Computed values

Within PBE0, SrMgF4 [Cmcm] is found to have a net moment of 0.00 μB/atom.
When AlMoO(PO4)2 (P4/ncc) is measured, the volume is 12.96 Å³/atom (diffraction). AlMoO(PO4)2 [P4/ncc] was studied in r2SCAN+U, where its volume equals 13.0 Å³/atom.